DFT results

- trigonal thallium cadmium rhodium chloride TlCdRhCl<sub>6</sub> [P312]: PET-OMAD-S (machine-learned potential) (remark: without LO-TO splitting) highest optical phonon frequency at Γ 313 1/cm
- rhombohedral As<sub>2</sub>SSe<sub>2</sub> [R-3m]: CHGNet 0.3.0+D3(BJ) (machine-learned potential) minimum optical phonon frequency ω<sub>min</sub> at the Γ point (imaginary modes negative) -119.3 1/cm
- Sc2Ga2AlN5 [R3m]: PET-OMat-S (machine-learned potential) average volume per atom 12.7 Å^3/atom
- tetragonal intermetallic MnAu<sub>2</sub> [I4/mmm], with the lattice vectors of TiAu<sub>2</sub>: GGA-PBEsol DOS within ~0.2 eV of E<sub>F</sub> 0.337 states/eV per atom, mean magnitude of the group velocity on the Fermi surface 7.663 10⁵ m/s, DOS spin polarization near E<sub>F</sub> -6.18 %, largest local magnetic moment (spin contribution) 3.915 μB; vs experiment: unstrained MnAu2 (tetragonal, I4/mmm): ordered moment 3.04 μB (for Mn, 290 K)
- monoclinic SiC [C2/m], -1.2% strain applied along the [100] axis: r²SCAN calculated E<sub>gap</sub> 0.48 eV; vs experiment: unstrained SiC (3C): band gap 2.3 eV (indirect; same value listed for 0 K and room temperature)
- rhombohedral ordered PbS<sub>0.8</sub>Se<sub>0.2</sub> [R-3m]: GGA-PBEsol shear modulus (VRH average) 32.36 GPa, aggregate Young's modulus Y (VRH) 81.99 GPa, elastic stiffness coefficient c<sub>11</sub> 99.80 GPa, elastic stiffness coefficient c<sub>12</sub> 30.55 GPa, elastic stiffness coefficient c<sub>13</sub> 45.68 GPa
- monoclinic Cu<sub>2</sub>SiS<sub>3</sub>, +1.2% strain applied along the [001] axis: GGA-PBEsol (remark: doubtful) low-frequency dielectric constant 11.3
- NiRh2 [I4/mmm]: r²SCAN phonon-limited basal-plane resistivity at 300 K 7.943 μΩ·cm, ρ<sub>c</sub> (phonon-limited, 300 K) 7.736 μΩ·cm, electron-phonon interaction constant lambda 0.413, 300 K electron mean free path 5.341 nm
- tetragonal intermetallic Ti<sub>2</sub>Pt [I4/mmm]: HSE minimum optical phonon frequency ω<sub>min</sub> at the Γ point (imaginary modes negative) 146.2 1/cm
- MgCd3S2TeSe [Cm]: MACE-MPA-0+D3(BJ) (machine-learned potential) bulk modulus 49 GPa
- orthorhombic La<sub>2</sub>OTe<sub>2</sub> [Ibam], with the lattice vectors of La<sub>2</sub>OSe<sub>2</sub>: r²SCAN (remark: doubtful: the gap is so narrow that the bands may be crossed or inverted) calculated lowest direct band-gap energy E<sub>dir</sub> 0.617 eV
- monoclinic ordered In<sub>0.75</sub>Ga<sub>0.25</sub>N [Cm]: r²SCAN polycrystalline longitudinal elastic wave velocity v<sub>l</sub> 5.926 km s⁻¹, polycrystalline shear wave velocity 3.114 km s⁻¹, Θ<sub>D</sub> (elastic) 424.9 K
- cubic intermetallic Mg<sub>2</sub>HgPb [Fm-3m]: r²SCAN+D3(BJ) average volume per atom 22.6 Å^3/atom
- tetragonal Cu<sub>2</sub>MgGeTe<sub>4</sub> [I-42m]: PET-OMat-S+D3(BJ) (machine-learned potential) elastic stiffness coefficient c<sub>44</sub> 24.94 GPa, Hill-averaged Poisson ratio 0.344, polycrystalline longitudinal elastic wave velocity v<sub>l</sub> 3.692 km s⁻¹, polycrystalline shear wave velocity 1.802 km s⁻¹, Θ<sub>D</sub> (elastic) 198.9 K
- brannerite-type MnV2O6 [C2/m]: evGW0@r²SCAN calculated E<sub>gap</sub> 2.11 eV; vs experiment: band gap 1.31 eV (powder, diffuse reflectance)
- cubic intermetallic Li<sub>3</sub>Ga [Fm-3m], -3.6% biaxial strain in (110), no Poisson relaxation: r²SCAN calculated E<sub>gap</sub> 0.00 eV